{"formula": "LaPtAu2", "sg": "C2/c, monoclinic", "case": "+1.6% uniaxial strain along [100]", "xc": "DFT-r2SCAN", "average volume per atom [Å3/atom]": 21.7}
{"formula": "GeSnC2", "sg": "P3m1", "xc": "DFT-PBEsol", "average volume per atom [Å3/atom]": 14.3}
{"formula": "In6N5As", "sg": "P31m, trigonal", "case": "-1.6% uniaxial strain along [11-20]", "xc": "DFT-r2SCAN", "average volume per atom [Å3/atom]": 17.2}
{"formula": "CO2-III", "sg": "Cmce, orthorhombic", "case": "at 2 GPa", "xc": "rVV10", "average volume per atom [Å3/atom]": 12.2, "lab value": "CO2 (Pa-3) at ambient pressure: volume 14.82 Å³/atom (150 K, diffraction)"}
{"formula": "PdTi2Te4", "sg": "C2/m", "xc": "PET-OMat-S (machine-learned potential)", "average volume per atom [Å3/atom]": 24.2}
{"formula": "Ti2TaMo5", "sg": "I4/mmm, tetragonal", "xc": "DFT-PBEsol", "average volume per atom [Å3/atom]": 15.5}
{"formula": "PtSe2O8", "sg": "C2/m", "xc": "rev-vdW-DF2", "average volume per atom [Å3/atom]": 15.3}
{"formula": "Y4Al3GaO12", "sg": "P-1, triclinic", "xc": "DFT-r2SCAN", "average volume per atom [Å3/atom]": 10.4}
{"formula": "ZrTi2NiSi4", "sg": "Pm, monoclinic", "case": "-3.6% biaxial strain in the (001) plane", "xc": "PET-OMat-S (machine-learned potential)", "average volume per atom [Å3/atom]": 15.4}
{"formula": "Pd8CuAuIn6", "sg": "I4/mmm, tetragonal", "case": "-0.5% uniaxial strain along [100]", "xc": "DFT-r2SCAN", "average volume per atom [Å3/atom]": 16.8}
{"formula": "La3Cu3Sb4", "sg": "I-43d, cubic", "xc": "MS-PBEl", "average volume per atom [Å3/atom]": 23.6}
{"formula": "YFe", "sg": "P6_3/mmc, hexagonal", "xc": "WC", "average volume per atom [Å3/atom]": 19.5}